Na3Ca2Cl7 [I4/mmm] by mBJ => effective mass of electrons 1.02 m₀
zeta′-SnAu5, +0.75% equibiaxial strain in (0001) by DFT-PBE => DOS within ~0.2 eV of EF 0.288 states/eV per atom
Zn2As2O7 [C2/m, #12] by DFT-PBE => volume 12.5 A^3/atom [measured: Zn2As2O7 (C2/c): volume 12.13 Å³/atom (240 K, diffraction)]
Ti2ZrHfS8 [Cmm2, #35] by DFT-PBE => enthalpy of formation -1.29 eV per atom